Computed values

| compound | space group | case | theory | remark | result | experimental value |
|---|---|---|---|---|---|---|
| TaNbRu3 | Cmcm | - | DFT (PBEsol) | - | bulk elastic modulus 252 GPa | - |
| Sr2AuP | Fm-3m | - | DFT (PBEsol) | - | directional harmonic mean hole mass ⟨1/mh*⟩⁻¹ 0.152 m_0; G_VRH 30.61 GPa; E_Hill 76.53 GPa; elastic stiffness constant C11 109.0 GPa; elastic stiffness constant C12 22.03 GPa | - |
| c-boron nitride | - | biaxially strained by +1% in the (111) plane | BLYP+D3(BJ) | - | volume per atom 6.1 A^3/atom | unstrained BN (F-43m): volume 5.91 Å³/atom (diffraction) |
| Mo2ZnC | No. 187 | - | SCAN | - | near-Fermi-level density of states (DOS, window half-width ≈ 0.2 eV) 0.357 states/eV per atom; ⟨vF⟩ 3.337 10⁵ m/s | - |
| BeZn3O4 | No. 121 | at 2.5 gigapascals | r2SCAN meta-GGA | without LO-TO splitting | maximum zone-center phonon frequency (no LO-TO splitting) 692 cm⁻¹ | - |
| TiAgCu | No. 107 | - | HSE06 hybrid DFT | - | near-Fermi-level density of states (DOS, window half-width ≈ 0.2 eV) 0.290 states/eV per atom; spin polarisation near the Fermi level 29.66 %; highest spin magnetic moment among all atomic sites 0.582 Bohr magnetons | - |
| ordered Sc0.75In0.25N | No. 65 | biaxially strained by +4.5% in the (001) plane | DFT-LDA | - | theoretical energy gap 0.39 eV | - |
| YLu3Co4C4 | No. 121 | - | HSE06 hybrid DFT | - | near-Fermi-level density of states (DOS, window half-width ≈ 0.4 eV) 0.297 states/eV per atom; spin polarisation near the Fermi level -30.86 %; highest spin magnetic moment among all atomic sites 2.012 Bohr magnetons | - |
| AuPt2Zn | No. 119 | - | r2SCAN meta-GGA | - | volume per atom 15.4 A^3/atom | - |
| LaZrPd2Sb2 | No. 164 | - | HSE06 hybrid DFT | - | near-Fermi-level density of states (DOS, window half-width ≈ 0.2 eV) 0.374 states/eV per atom | - |
| AuPdSn | Pmn21 | on the lattice of AuInSn | r2SCAN meta-GGA | - | near-Fermi-level density of states (DOS, window half-width ≈ 0.4 eV) 0.494 states/eV per atom; free-carrier plasma energy averaged over all directions 4.606 eV; mean ρ0 × λ over crystal directions 15.30 10⁻¹⁶ Ω m² | - |
| Cu3AsS4 | No. 215 | biaxially strained by +2.4% in the (001) plane | PET-OMAD-S (machine-learned potential) | - | lowest optical phonon frequency at Γ (imaginary shown as negative) 75.13 cm⁻¹ | - |
| ZnIn2 | No. 65 | - | HSE06 hybrid DFT | - | theoretical energy gap 0.00 eV | - |
| CuInTe2 (copper indium ditelluride) | No. 122 | - | HSE06 hybrid DFT | - | theoretical energy gap 0.98 eV | band gap 0.96 eV (approximate) |
| AgCuZn2 | No. 59 | - | r²SCAN+SOC | - | near-Fermi-level density of states (DOS, window half-width ≈ 0.4 eV) 0.277 states/eV per atom | - |
| BPO4 (boron orthophosphate) | No. 216 | - | MS0 | - | theoretical Eg (direct) 6.528 eV | - |
| Fr2Cu2TiTe4 | C222 | - | PET-MAD-S 1.6+D3(BJ) (machine-learned potential) | - | bulk elastic modulus 27 GPa | - |
| InAl2Ga2PAs4 | Cm | - | r2SCAN meta-GGA | - | CBM effective mass 0.10 m_0 | - |
| Cr5S4 | I4/m | on the lattice of V5S4 | r2SCAN meta-GGA | doubtful | lowest optical phonon frequency at Γ (imaginary shown as negative) -52.39 cm⁻¹ | - |
| ordered Ba0.75Ca0.25 | No. 123 | in the Ba3Sr lattice | DFT (PBEsol) | - | (ρλ)_c 25.35 10⁻¹⁶ Ω m² | - |
| MoPdNi2Ge2 | No. 99 | - | SevenNet-l3i5 (machine-learned potential) | without LO-TO splitting | maximum zone-center phonon frequency (no LO-TO splitting) 278 cm⁻¹ | - |
| GaN (gallium(III) nitride) | - | -1.2% uniaxial strain parallel to [1-100] | r2SCAN meta-GGA | - | length of lattice vector a 3.164 Å; unit-cell parameter c 5.203 Å; mass per unit volume 6.117 g cm⁻³; mean NN distance 1.942 Å; shortest bond length from N to its first coordination sphere 1.942 Å; distance from N to its farthest first-shell neighbor 1.955 Å | unstrained GaN (wurtzite, P63mc): a = 3.189, c = 5.186 Å (298 K), density 6.15 g/cm³ |
| Li2ZnThTe4 | No. 10 | - | r²SCAN+SOC | - | volume per atom 28.5 A^3/atom | - |
| HfAuAgZn | No. 216 | - | optB86b-vdW | - | theoretical energy gap 0.00 eV | - |